Calculated properties

O16 Sn1 Zr7 (space group P-1) | HSE | theoretical bandgap: 4.81 eV
Zr2Co3Sn2 (space group P-4m2) | r²SCAN | theoretical bandgap: 0.00 eV
half-Heusler titanium cobalt antimonide | HSE | theoretical bandgap: 1.42 eV
Ba3Ge2Te6 (space group R-3c) | HSE | theoretical bandgap: 1.89 eV
Cu2 S4 Si1 Sr1 (space group I-42m) | HSE06+D3 | theoretical bandgap: 2.30 eV [expt.: Cu2 S4 Si1 Sr1 (trigonal): band gap 3.04 eV]
Mg6 Se8 Ti1 (space group Fm-3m) | HSE | theoretical bandgap: 1.72 eV
CsTbMgTe3 (space group Cmcm) | HSE (remark: 4f levels left out) | theoretical bandgap: 2.34 eV
sodium monophosphide (space group P2_12_12_1) | HSE | theoretical bandgap: 1.57 eV
SOD-zinc oxide | HSE | theoretical bandgap: 2.70 eV [expt.: ZnO (P63mc): band gap 3.2 eV (bulk)]
Ga18 Mg11 S36 (space group P1) | HSE | theoretical bandgap: 3.52 eV
Ga1 O3 Sc1 (space group P6_3cm) | HSE | theoretical bandgap: 4.95 eV
Mo1 N2 Ti1 (space group P6_3/mmc) | r²SCAN | theoretical bandgap: 0.00 eV
Rb7Ce3EuGdS12 (space group P2) | r2SCAN+rVV10 | theoretical bandgap: 0.00 eV
Ga1 Si1 W6 (space group Pmma) | r²SCAN | theoretical bandgap: 0.00 eV
Be3WN4 (space group P63mc) | r2SCAN+rVV10 | theoretical bandgap: 3.51 eV
Co5 Mn2 Si12 (space group P4/mmm) | r²SCAN | theoretical bandgap: 0.00 eV
In1 O2 Tl1 (space group R-3m) | r²SCAN | theoretical bandgap: 1.00 eV
Ge1 Hf1 O8 Sn2 (space group I-42m) | r²SCAN | theoretical bandgap: 2.96 eV
Lu3NbO7 (space group P1) | HSE | theoretical bandgap: 4.50 eV [expt.: Lu3NbO7 (alloy, Fm-3m): band gap 3.8 eV (absorption edge in optical transmission)]
In1 Mo2 O4 (space group P-1) | r²SCAN | theoretical bandgap: 0.17 eV
ordered ZnSn0.5Si0.5N2 (space group Pmn2_1) | DD-r2SCANH with spin-orbit coupling | theoretical bandgap: 3.00 eV
Cd4 Mg10 Sn1 Te16 (space group Pma2) | HSE | theoretical bandgap: 1.81 eV
I12 Ni1 Sc7 (space group R-3) | HSE | theoretical bandgap: 0.93 eV
indium triphosphide (space group R-3m) | r2SCAN+rVV10 | theoretical bandgap: 0.00 eV